Calculated properties

At the DFT (PBE) level, trigonal tungsten(IV) oxide (No. 154) (at 9 GPa) shows an average DOS within approximately ±0.2 eV of the Fermi level of 0.277 states/eV per atom.

According to DFT (PBEsol), triclinic Nb2AsP (No. 1) has an average volume per atom of 16.3 Å3/atom.

According to LDA+U, CdCl2-type cobaltous chloride (-0.8% uniaxial strain along [11-20]) has a theoretical energy gap of 2.73 eV. As measured, unstrained CoCl2 (R-3m) has an optical gap of 3.35 eV (single crystal, charge-transfer absorption edge).

At the PET-OMat-S (machine-learned potential) level, tetragonal CsCu4As3 (No. 123) shows an E_form of -0.10 eV atom⁻¹.

According to PET-OMat-S (machine-learned potential), CuAu-ordered Ga2AsSb (+2% biaxial strain in the (001) plane) has an average volume per atom of 27.4 Å3/atom.

According to MACE-MPA-0 (machine-learned potential), LuGdIn2 (Fm-3m) (remark: without LO-TO splitting) has an ω_max(Γ) of 104 cm^-1.

At the DFT (PBE) level, fluorite-type nickel disilicide (-1.2% uniaxial strain along [001]) shows a mass per unit volume of 4.742 g cm⁻³, a mean nearest-neighbor separation of 2.355 Å, a smallest first-neighbour distance of nickel of 2.355 Å, a d_max from Ni to its first coordination shell of 2.355 Å and an average lateral strain of 0.484 %. When unstrained NiSi2 (cubic, Fm-3m) is measured, the density is 4.8 g/cm³ (calculated from X-ray lattice constants).

At the DFT (r2SCAN) level, cubic strontium titanium trioxide (No. 221) (+2.4% uniaxial strain along [110]) shows a hole eff. mass (directional harmonic avg.) of 1.212 m0.

According to MACE-MPA-0+D3(BJ) (machine-learned potential), BeCd2HgTe4 (Pmm2) (remark: without LO-TO splitting) has an ω_max(Γ) of 452 cm^-1.

According to DFT (PBE), an atomically thin sheet of Sn3S5Se (remark: doubtful) has an ionization energy of 6.33 eV.

According to DFT (PBE), rhombohedral Ga3Sb2P5 (No. 160) (remark: doubtful: the gap is so narrow that the bands may be inverted) has an effective mass of electrons of 0.20 m0.

According to DFT (PBEsol), tetragonal FeCoPt3Ni3 (No. 115) has a magnetic moment per atom of 1.04 Bohr magnetons per atom.

According to PET-OMat-S (machine-learned potential), Al3As2Sb (P3m1) (+0.5% biaxial strain in the (10-10) plane) has a strain energy Es of 0.495 meV per atom and an average in-plane stress (σxx + σyy)/2 (tensile > 0) of 0.611 GPa.

According to DFT (r2SCAN), cobalt blue (CoAl2O4) (+3.6% biaxial strain in the (001) plane) has a lowest zone-centre optic mode frequency (negative when imaginary) of 182.9 cm^-1.

According to PET-MAD-S 1.6+D3(BJ) (machine-learned potential), NaHS (P21/m) (+5.4% shear strain between [001] and [010]) has a lowest zone-centre optic mode frequency (negative when imaginary) of 86.25 cm^-1.

According to rev-vdW-DF2, B1 indium mononitride has an average volume per atom of 13.1 Å3/atom. As measured, InN (P63mc) has a volume of 15.39 Å³/atom (diffraction).

According to CHGNet 0.3.0 (machine-learned potential), ferroelectric lithium metatantalate has an average volume per atom of 10.9 Å3/atom. As measured, it has a volume of 10.56 Å³/atom (diffraction).

At the DFT (PBEsol) level, cubic Mg3NH3 (No. 221) shows a lowest zone-centre optic mode frequency (negative when imaginary) of 186.9 cm^-1 and a mean high-frequency relative permittivity of 4.691.

At the GFN1-xTB (tight binding) level, hexagonal boron nitride (No. 187) (+1% biaxial strain in the (0001) plane) shows a theoretical energy gap of 3.89 eV. In the lab, unstrained BN (P-6m2) shows an optical gap of 6.04 eV (deep-UV cryogenic micro-photoluminescence of the exciton).

At the BLYP level, cubic LiGa3 (No. 221) (remark: doubtful) shows an average Fermi velocity of 10.99 10⁵ m/s.

According to DFT (PBEsol), cubic Ca2AlVO6 (No. 225) (at 6 GPa) has an average volume per atom of 10.0 Å3/atom.

At the DFT (PBE) level, monoclinic cobalt monogermanide (-0.8% biaxial strain in the (001) plane) shows an average DOS within approximately ±0.2 eV of the Fermi level of 0.538 states/eV per atom.

According to PET-MAD-S 1.6 (machine-learned potential), NbSnSSe3 (P3m1) (remark: doubtful: it includes the strain energy of another functional's geometry) has an E_form of -0.55 eV atom⁻¹.

According to DFT (r2SCAN), rhombohedral Li7NbO6 (No. 146) (-1% biaxial strain in the (0001) plane) has a hole eff. mass (directional harmonic avg.) of 1.254 m0.

According to rev-vdW-DF2, 2H-moly disulfide has a mass per unit volume of 4.936 g cm⁻³, a mean nearest-neighbor separation of 2.412 Å, a lattice parameter a of 3.171 Å, a length of lattice vector c of 12.37 Å and a S-site bond length averaged over the 3 nearest neighbours of 2.412 Å. As measured, it has a density of 5060 kg/m³ (hexagonal, 298 K) and a = 3.16 Å.

According to r²SCAN+D3(BJ), hexagonal InGaSeTe (No. 187) (remark: doubtful: it includes the strain energy of another functional's geometry) has an E_form of -0.54 eV atom⁻¹.

At the DFT (PBEsol) level, TiTa2NbAl8 (Imm2) shows an average volume per atom of 15.8 Å3/atom.

At the rev-vdW-DF2 level, trigonal Zr2Si3C3Sn2 (No. 156) shows a mass per unit volume of 5.434 g cm⁻³, a mean nearest-neighbor separation of 2.143 Å, a lattice parameter a of 3.203 Å, a length of lattice vector c of 18.58 Å and a mean first-shell distance ⟨R⟩ for the Zr site of 2.804 Å.

According to PET-MAD-S 1.6 (machine-learned potential), cubic CaMg3 (No. 225) has an E_form of -0.05 eV atom⁻¹.

At the DFT (PBEsol) level, monoclinic InAl5N6 (No. 8) (+2.4% biaxial strain in the (100) plane, other dimensions held) shows a theoretical lowest direct bandgap of 2.415 eV.

At the SCAN level, tetragonal InGaS2 (No. 123) shows an average volume per atom of 20.1 Å3/atom.

At the DFT (PBEsol) level, orthorhombic Ag3TaSe2Te2 (No. 35) (remark: without LO-TO splitting) shows an ω_max(Γ) of 252 cm^-1.